cadmium iodide CdI2 [P42/nmc]; r2SCAN+rVV10; formation energy -0.68 eV/atom; vs experiment: CdI2 (phase not stated): formation enthalpy = -203 kJ/mol (298 K)
CsH3P2O6 [P-1]; DFT-r2SCAN; formation energy -1.81 eV/atom
Sn4Sb2Se [R-3m]; vdW-DF-cx; formation energy -0.13 eV/atom
ordered Sn0.5Ge0.5Te [P4/mmm]; vdW-DF3-opt2; formation energy -0.16 eV/atom
Na4CuAu [I422]; DFT-r2SCAN; formation energy -0.06 eV/atom
V7Pt intermetallic [Im-3m]; DFT-r2SCAN; formation energy -0.25 eV/atom
CsNi2In9 intermetallic [P6/mmm]; DFT-r2SCAN; formation energy -0.20 eV/atom
Li2SeO4·H2O [P21]; DFT-r2SCAN; formation energy -1.41 eV/atom; vs experiment: formation enthalpy = -1419 kJ/mol for Li2H2SeO5 (298.15 K, National Bureau of Standards evaluation of thermochemical measurements)
Ba4ZnSn2WO12 [P4/mmm]; DFT-r2SCAN; formation energy -2.54 eV/atom
sodium holmium titanium oxide NaHoTi2O6 [Pbcm]; DFT-r2SCAN; formation energy -3.37 eV/atom
La5YF18 [C2]; DFT-PBEsol; formation energy -4.15 eV/atom
Pr2PtSi3 [P6/mmm]; r2SCAN+rVV10; formation energy -1.08 eV/atom
pyrite-type PtSb2 [Pa-3]; DFT-r2SCAN; formation energy -0.53 eV/atom; vs experiment: formation enthalpy = -161 kJ/mol (at 298 K, by direct synthesis calorimetry)
RbBiCl2F2 [P21/m]; r2SCAN+rVV10; formation energy -2.20 eV/atom
scandium gallium oxide ScGaO3 [P63/mmc]; DFT-r2SCAN; formation energy -2.96 eV/atom
Ba2RhH4 [I4/mmm]; DFT (LDA); formation energy -0.66 eV/atom
ordered In0.5Ga0.5Te [R3m]; DFT-r2SCAN; formation energy -0.44 eV/atom
barium holmium cobalt oxide BaHoCo2O6 [R3]; DFT-PBEsol; formation energy -1.98 eV/atom
magnesium aluminum tin arsenide MgAl2SnAs4 [I-4]; DFT-r2SCAN; formation energy -0.51 eV/atom
CsVNF3 [R3m]; DFT-r2SCAN; formation energy -2.33 eV/atom
LuB2C2 [P4/mbm]; r2SCAN+rVV10; formation energy -0.50 eV/atom
BiAs [R3m]; vdW-DF3-opt2; formation energy -0.03 eV/atom
PI3 [P63cm]; rev-vdW-DF2; formation energy -0.04 eV/atom; vs experiment: PI3 (hexagonal, P63): formation enthalpy = -10.9 kcal/mol, or -0.118 eV/atom (298 K)
Bi4Ti3O12 [Cc]; DFT-r2SCAN; formation energy -2.29 eV/atom